Calculated properties

Q: What does MACE-MPA-0 (machine-learned potential) give for Pb2ZrSiO6 (space group P4mm) (remark: without LO-TO splitting)?
A: The highest-frequency Γ mode without LO–TO splitting is 858 cm-1.

Q: What does PBEsol give for ordered Hf0.5Ti0.5Se2 (space group P-4m2) (at 6 GPa) (remark: doubtful)?
A: The density of states within about 0.2 eV of the Fermi energy is 0.127 states/eV per atom.

Task: estimate the PBE result for HfN (space group F-43m) (+1.2% biaxial strain in the (001) plane).
Answer: density of states within about 0.2 eV of the Fermi energy 0.328 states/eV per atom, ⟨v_F⟩ 7.322 10⁵ m/s, ΔE vs. the undeformed cell 3.931 meV atom⁻¹ and average in-plane normal stress (+ tensile, − compressive) 3.586 GPa

Q: What does LDA give for rutile TiO2 (space group P42/mnm) (-1.5% biaxial strain in the (110) plane)?
A: The strain component in the direction normal to (110) is 0.571 %.

Q: What does r²SCAN give for TiNbO4 (space group I-4m2) (-1.6% axial strain in the [110] direction)?
A: The lattice parameter a is 3.892 Å, the c is 9.809 Å, the ρ_calc is 4.578 g/cm^3, the average nearest-neighbor distance ⟨d_NN⟩ is 1.993 Å, the shortest center-to-vertex distance in the Ti coordination polyhedron is 1.995 Å and the d_max from Ti to its first coordination shell is 2.034 Å.

Task: estimate the PBE+D3(BJ) result for LuNbSe4 (space group P-6m2).
Answer: ΔE_f -0.9 eV/atom

Task: estimate the GFN1-xTB (tight binding) result for Ga5AlAs6 (space group Pmm2).
Answer: average volume per atom 24 Å^3/atom

Q: What does LDA give for GeSi11 (space group Pmm2) (+3% axial strain in the [010] direction)?
A: The average volume per atom is 20 Å^3/atom.

Task: estimate the PBEsol result for In2Ga2As3P (space group P3m1) ((10-10)-plane biaxial strain: +2%).
Answer: average volume per atom 25 Å^3/atom

Q: What does revTPSS give for Hf3Nb2WN6 (space group Cmmm) (remark: doubtful: it includes the strain energy of another functional's geometry)?
A: The ΔE_f is -1.2 eV/atom.

Task: estimate the LDA result for CdSbSnI (space group Pmmn) (at 0.5 GPa).
Answer: calculated bandgap 0.0 eV

Q: What does SevenNet-l3i5 (machine-learned potential) give for ordered Ta0.5Nb0.5O2 (space group Cmmm) (remark: without LO-TO splitting)?
A: The highest-frequency Γ mode without LO–TO splitting is 614 cm-1.

Task: estimate the PBEsol result for a nanosheet of tin telluride.
Answer: CBM depth below vacuum 3.4 eV

Task: estimate the HSE06@PBE result for a nanosheet of bismuth sulfide.
Answer: calculated smallest direct gap 2.042 eV

Task: estimate the PBE result for ordered MnS0.5Te0.5 (space group Pm).
Answer: average volume per atom 25 Å^3/atom

Task: estimate the optB88-vdW result for Ti3HfCN3 (space group R3m) (remark: doubtful: it includes the strain energy of another functional's geometry).
Answer: ΔE_f -1.9 eV/atom

As measured, AlSb (cubic, F-43m) has a density of 4.26 g/cm³ (298 K).
Q: What does PBEsol give for aluminum antimonide (space group P4/mmm)?
A: The lattice parameter a is 3.416 Å, the c is 3.731 Å, the ρ_calc is 5.673 g/cm^3 and the average nearest-neighbor distance ⟨d_NN⟩ is 3.052 Å.

Task: estimate the PET-OMAD-S (machine-learned potential) result for ZnAl (space group Cmmm).
Answer: average volume per atom 16 Å^3/atom

Q: What does MACE-MPA-0 (machine-learned potential) give for ZrZn2Ga (space group P4/mmm)?
A: The Hill-averaged shear modulus G_H is 72.49 GPa, the E_VRH is 180.3 GPa, the second-order elastic constant C11 is 200.9 GPa, the second-order elastic constant C12 is 90.74 GPa, the second-order elastic constant C13 is 73.35 GPa and the second-order elastic constant C33 is 182.2 GPa.

Q: What does PBE0@PBE give for ordered GaTe0.25Se0.75 (space group P3m1) (-1.2% axial strain in the [11-20] direction)?
A: The calculated bandgap is 2.0 eV.

Q: What does PET-OMat-S (machine-learned potential) give for SnCd2Se2Te (space group P3m1) (remark: doubtful: it includes the strain energy of another functional's geometry)?
A: The ΔE_f is -0.4 eV/atom.

Q: What does vdW-DF-cx give for FeCoPdRh (space group Pmmm) (cell parameters taken from FeCoPdNi)?
A: The density of states within about 0.2 eV of the Fermi energy is 1.063 states/eV per atom, the ⟨v_F⟩ is 3.097 10⁵ m/s, the spin polarization near the Fermi level is 2.05 % and the highest spin moment of any atom is 2.692 Bohr magnetons.

Q: What does PET-OMAD-S (machine-learned potential) give for Ru3Pt (space group Pm-3m)?
A: The longitudinal sound speed in the polycrystalline material is 6.189 km s⁻¹, the transverse elastic wave velocity in the polycrystal is 3.654 km s⁻¹ and the elastic Debye temperature θ_D is 503.7 K.

Experimentally, unstrained Ta (Im-3m) has a band gap of 0 eV (a metal, no gap).
Task: estimate the PBE result for bcc tantalum (strained +2.25% in shear between [110] and [001]).
Answer: calculated bandgap 0.0 eV

Q: What does r²SCAN give for alpha-Bi2O3 (space group P21/c) (+3% biaxial strain in the (010) plane, other dimensions held)?
A: The m_e* is 0.78 m_0.

Q: What does PBE+D4 give for Rb2MgZnF6 (space group P4/mmm) ((001)-plane biaxial strain: +1.5%)?
A: The calculated bandgap is 4.6 eV.

Q: What does PBEsol give for RbNbO3 (space group P4mm) (remark: doubtful: the cells may differ in a second way, such as a distortion that only some of them made, so their differences needn't come from the stated change)?
A: The calculated smallest direct gap is 2.638 eV.

Q: What does PBEsol give for ordered Sc0.5In0.5N (space group P-3m1)?
A: The average volume per atom is 12 Å^3/atom.

Q: What does PBEsol give for a nanosheet of Bi2Te2Se (biaxially strained in plane by -1%) (remark: without LO-TO splitting)?
A: The highest-frequency Γ mode without LO–TO splitting is 163 cm-1.

Task: estimate the GFN1-xTB (tight binding) result for WSSe (space group P-3m1) (-1% biaxial strain in the (0001) plane).
Answer: average volume per atom 18 Å^3/atom

Q: What does PBE give for ordered AlAs0.5Sb0.5 (space group P-4m2)?
A: The minimum optical phonon frequency ω_min at the Γ point (imaginary modes negative) is 78.99 cm-1.

Task: estimate the PBE result for ordered W0.5Mo0.5Co3 (space group P-6m2) ((11-20)-plane biaxial strain: +0.8%).
Answer: density of states within about 0.2 eV of the Fermi energy 0.728 states/eV per atom, spin polarization near the Fermi level -13.71 %, highest spin moment of any atom 0.399 Bohr magnetons, ΔE vs. the undeformed cell 2.270 meV atom⁻¹ and average in-plane normal stress (+ tensile, − compressive) 4.104 GPa